DFT results

Calculations on orthorhombic Ba3Ti3O8 (Cmcm) (gap: HSE06, wavelength: 193, period: 100, width: 30, height: 150) with Meep, on r2SCAN yield a wire-grid PER at 193 nm of 24.3 dB and a transmission of the wire grid at 193 nm of 34 %.
With r2SCAN, we obtain for PbZr2O6 (P-31m) a bulk modulus K of 166 GPa.
Calculations on MgFeCr4O8 (F-43m) with r2SCAN+U yield a calculated EP at the smallest direct gap of 0.29 eV, a calculated energy of the absorption threshold above the fundamental gap of 0.10 eV, a birefringence (λ = 589 nm) of 0.175 and a refractive index at 589 nm of 2.35.
Calculations on triclinic Ca2V2O7 (P-1) with r2SCAN yield a BTE-calculated LTC along the a axis at 300 K using r2SCAN of 2.78 W/(m K), a κph(300 K) parallel to b from the Peierls–Boltzmann equation at the r²SCAN level of 2.29 W/(m K), a κph ∥ c (300 K, BTE, r2SCAN) of 2.13 W/(m K), a phonon mean free path at 50% cumulative lattice thermal conductivity at 300 K (BTE, r2SCAN) of 8.6 nm, a r2SCAN-BTE orientationally averaged lattice thermal conductivity at 300 K in the isotopically pure limit of 2.46 W/(m K) and a four-phonon scattering fraction for heat-carrying modes at 300 K from the Boltzmann transport equation with r2SCAN of 12.0 %.
With r2SCAN+rVV10, we obtain for orthorhombic BiSb2Se4(001) surface (Cmcm) a specific surface energy of 0.27 J m-2.
Calculations on cubic Laves phase SrPd2 with r2SCAN, at 300 K with vibrations yield a V(300 K) from r2SCAN with phonon contributions of 20.48 Å³/atom. Experiment gives SrPd2 (Fd-3m) a volume of 19.97 Å³/atom (diffraction).
Calculations on monoclinic Cr3(PO4)2 (P2_1/c) with r2SCAN+U yield a calculated band-gap energy of 2.10 eV.
Calculations on triclinic Ag2CuAsO4 (P1) with r2SCAN+rVV10 yield a density of 6.59 g/cm³, a decomposition energy (negative if stable) of 72 meV atom⁻¹ and a cohesive energy of 3.88 eV atom⁻¹.
Calculations on orthorhombic HgZn2Te3 (Imm2) (temperature: 300) with Boltzmann equation in r2SCAN yield a direction-averaged lattice contribution to the thermal conductivity at 300 K from Boltzmann transport theory at the r2SCAN level of 2.23 W/(m K), a r2SCAN BTE phonon thermal conductivity κph in the direction of poorest heat conduction at 300 K of 2.01 W/(m K), a κL,max/κL,min at 300 K (r2SCAN, BTE) of 1.29, a mean relative phonon linewidth at 300 K (BTE, r2SCAN) of 2.30 % and a fraction of the phonon thermal conductivity carried by interband tunneling at 300 K (r2SCAN BTE) of 3.24 %.
With r2SCAN, we obtain for rhombohedral GaAlSb2 (R3m) a max. k_t² of 0.3 %, a maximum longitudinal piezoelectric strain coefficient of 2.5 pC/N, a maximum longitudinal piezoelectric constant e33 of 0.21 C/m2, a largest thin-film transverse piezoelectric coefficient e31,f of 0.18 C/m2, a maximum longitudinal piezoelectric voltage coefficient of 19.8 mV m/N and a maximum energy harvesting figure of merit e31,f²/ε of 0.3 GPa.
With r2SCAN+rVV10, we obtain for calcite-type ZnCO3 a shear modulus G of 61 GPa and a tensile modulus of 160 GPa.
With a calculation of effective masses (r2SCAN on HSE06's structure, without spin-orbit coupling), we obtain for zinc-blende MgTe an absolute CBM offset between spin channels of 0.00 eV, a splitting between the lowest and next conduction bands at the conduction band minimum of 2.91 eV, a minimum energy spacing between the highest and second-highest valence bands near the band edge of 0.00 eV, a minimum eigenvalue of the hole effective-mass tensor of 0.98 mₑ, a hole effective mass in the heaviest direction of 0.98 mₑ and an absolute VBM offset between spin channels of 0.00 eV.